Formula	Space group	System	Method	Remark	Result	experimental value
InS	Fmm2	-	LDA	-	average volume per atom 25.4 Å3/atom	InS (Pnnm): volume 23.29 Å³/atom (diffraction)
Hf2GaN	R3m	-	r2SCAN	-	calculated VBM–CBM gap 0.00 eV	-
NiAl4Si	P4/mmm	using the PtAl4Si cell parameters	PBEsol	-	calculated VBM–CBM gap 0.00 eV	-
Si	-	-	PBEsol	-	average volume per atom 20.1 Å3/atom	volume 20.02 Å³/atom (diffraction)
Ti2Pt2TlSb	I-42d	-	r2SCAN	-	softest optical mode frequency at q = 0 (negative if unstable) 65.85 cm^-1; direction-averaged lattice contribution to the thermal conductivity at 300 K 8.291 W m-1 K-1; lattice thermal conductivity perpendicular to the c axis at 300 K 8.367 W m-1 K-1; c-axis phonon thermal conductivity κph at T = 300 K 8.141 W m-1 K-1; orientation-averaged phonon thermal conductivity at 300 K for isotopically pure material 8.376 W m-1 K-1	-
YCuMnGe2	I-4m2	-	LDA	without LO-TO splitting	ω_max(Γ) 278 cm^-1	-
AuAlS2	I-42d	-	MVS	-	directionally averaged hole effective mass (harmonic mean) 0.998 mₑ	-
AlCu	P6/mmm	-	HSEsol	-	calculated VBM–CBM gap 0.00 eV	AlCu (C2/m): band gap 0 eV (metallic, no gap)
Cd3Zn4O7	R3m	-	PBEsol	-	second-order elastic constant C44 15.74 GPa; ν_VRH 0.406; longitudinal sound velocity vl (polycrystalline) 4.947 km/s; shear sound speed (polycrystalline) 1.970 km/s; elastic Debye temperature θD 279.3 K	-
Mg3HgS4	P-43m	+2% (110) biaxial strain	vdW-DF-cx	-	calculated VBM–CBM gap 1.90 eV	-
HgMg4Se4Te	Imm2	-	r2SCAN	-	formation enthalpy -1.13 eV atom⁻¹	-
Ti2In2N	R-3m	-	PBEsol	-	second-order elastic constant C33 231.8 GPa; second-order elastic constant C44 49.71 GPa; polarization-averaged intraband plasma energy 3.815 eV; intraband plasma frequency ωp (E ∥ ab) 4.339 eV; Drude ħω_p (c-axis component) 2.451 eV; directionally averaged resistivity–mean free path product 17.03 10⁻¹⁶ Ω m²	-
RuPSe	P2_1/c	at a pressure of 9 GPa	r2SCAN	without LO-TO splitting	ω_max(Γ) 414 cm^-1	-
Pb2SO	Pmc2_1	-	LDA	-	average volume per atom 22.6 Å3/atom	-
Rb2P3N3	Fmmm	-	OFR2	-	average electron effective mass 0.27 mₑ	-
Zn5SSe3Te	Imm2	-	r2SCAN	-	calculated min. direct gap 1.595 eV	-
NaLuAs2O7	C2	using the NaScAs2O7 cell parameters	r2SCAN	-	static dielectric constant 9.6	-
Ga3PAsSb	Imm2	using the Al3PAsSb cell parameters	rSCAN	-	calculated min. direct gap 0.572 eV	-
KMgSb	P4/nmm	-	GW (G₀W₀@r2SCAN)	-	calculated min. direct gap 2.402 eV	-
TiMoGe2Si2	Amm2	-	PBEsol	-	D(E) averaged from about 0.2 eV below to about 0.2 eV above EF 0.421 states/eV per atom; VRH shear modulus G 126.5 GPa; aggregate Young's modulus Y (VRH) 302.8 GPa; ν_VRH 0.197; longitudinal sound velocity vl (polycrystalline) 7.094 km/s; shear sound speed (polycrystalline) 4.359 km/s	-
GaBNAs	P-6m2	+1% (0001) biaxial strain	rev-vdW-DF2	-	average volume per atom 16.5 Å3/atom	-
Mg4GeSe5	I4/m	-	r2SCAN	doubtful: two programs disagree under PBEsol	⟨ε∞⟩ 9.571; polarization-averaged long-wavelength refractive index 3.094	-
MgGa2Se4	P-42m	-	PBEsol+D3(BJ)	-	formation enthalpy -0.71 eV atom⁻¹	-
SiGe	P21	-1% uniaxial strain along [100]	r2SCAN	-	static dielectric constant 21.6	-
Zr2Nb2SnGe	Cmcm	-	HSE06	-	calculated VBM–CBM gap 0.00 eV	-
Au3Zn	Pm-3m	-	SCAN	-	D(E) averaged from about 0.2 eV below to about 0.2 eV above EF 0.310 states/eV per atom	-
Hf2Pt3Al	R-3m	-	rMS-RPBEl	-	D(E) averaged from about 0.2 eV below to about 0.2 eV above EF 0.817 states/eV per atom	-
SnTe2	R-3m	-	HSE06+D3(BJ)	-	softest optical mode frequency at q = 0 (negative if unstable) 72.59 cm^-1	-
MgCdSSe	Pmm2	at a pressure of 1.5 GPa	r2SCAN	-	softest optical mode frequency at q = 0 (negative if unstable) 63.79 cm^-1; direction-averaged lattice contribution to the thermal conductivity at 300 K 8.986 W m-1 K-1; orientation-averaged phonon thermal conductivity at 300 K for isotopically pure material 9.315 W m-1 K-1	-
Ag2Pd3Zn	P4/mmm	-	HSE06	-	average volume per atom 15.6 Å3/atom	-
MgLaNi2P2	P-3m1	-	PBEsol	-	length of lattice vector a 3.961 Å; c lattice constant 6.879 Å; density 6.085 g/cc; nearest-neighbor distance averaged over all atoms 2.469 Å	-
In2Al5Sb4As3	R3m	at 3 GPa	r2SCAN	-	calculated VBM–CBM gap 0.94 eV	-